Calculated properties

According to HSEsol, antiferroelectric orthorhombic sodium niobate (Pbcm, No. 57) has an average volume per atom of 11.6 Å³/atom. Measurements on it find a volume of 11.88 Å³/atom (diffraction).
At the BEEF-vdW level, Ni13Nd3B2 (P6/mmm, No. 191) shows an average volume per atom of 13.6 Å³/atom. Measurements on it find a volume of 13.14 Å³/atom (diffraction).
According to optB88-vdW, C14 Mn2Hf (P6_3/mmc, No. 194) has an average volume per atom of 13.9 Å³/atom. Experiment gives it a volume of 14.79 Å³/atom (diffraction).
According to vdW-DF3-opt2, m-lithium zirconate has an average volume per atom of 10.1 Å³/atom.
According to DFT-PBE, cubic GeTe (Fm-3m) has an average volume per atom of 27.2 Å³/atom. Experimentally, it has a volume of 26.81 Å³/atom (diffraction).
At the B3LYP level, magnesite (magnesium carbonate) (R-3c, No. 167) shows an average volume per atom of 9.5 Å³/atom. Experiment gives it a volume of 9.30 Å³/atom (diffraction).
At the DFT (LDA) level, rock-salt calcium oxide (Fm-3m, No. 225) shows an average volume per atom of 13.0 Å³/atom. When it is measured, the volume is 13.97 Å³/atom (293 K, diffraction).
At the OFR2 level, wurtzite cadmium sulfide (P6_3mc, No. 186) shows an average volume per atom of 24.9 Å³/atom. As measured, it has a volume of 25.12 Å³/atom (diffraction).
At the rVV10 level, Heusler InHfPd2 shows an average volume per atom of 18.3 Å³/atom.
According to B3LYP, stephanite (Ag5SbS4) (remark: it relaxed far from the starting structure) has an average volume per atom of 25.8 Å³/atom. When it is measured, the volume is 21.06 Å³/atom (diffraction).
At the MS2 level, HoPt2 (Fd-3m) shows an average volume per atom of 18.0 Å³/atom. Measurements on it find a volume of 18.23 Å³/atom (diffraction).
At the vdW-DF-cx level, L10 platinum manganese shows an average volume per atom of 14.1 Å³/atom. Measurements on MnPt (P4/mmm) find a volume of 14.66 Å³/atom (diffraction).
According to B3LYP, Bi7O5F11 (C2, No. 5) (remark: it relaxed far from the starting structure) has an average volume per atom of 15.7 Å³/atom. As measured, it has a volume of 14.85 Å³/atom (293 K, diffraction).
At the r²SCAN+D3 level, IrS2 (iridium disulfide) (Pnma, No. 62) shows an average volume per atom of 16.6 Å³/atom. In the lab, it shows a volume of 16.54 Å³/atom (diffraction).
At the optB86b-vdW level, TaNi3 (P21/m) shows an average volume per atom of 12.1 Å³/atom. As measured, TaNi3 (Pmmn) has a volume of 12.22 Å³/atom (diffraction).
At the vdW-DF3-opt2 level, orthorhombic gadolinium manganite shows an average volume per atom of 11.4 Å³/atom. In experiments on GdMnO3 (Pnma), the volume is 11.59 Å³/atom (diffraction).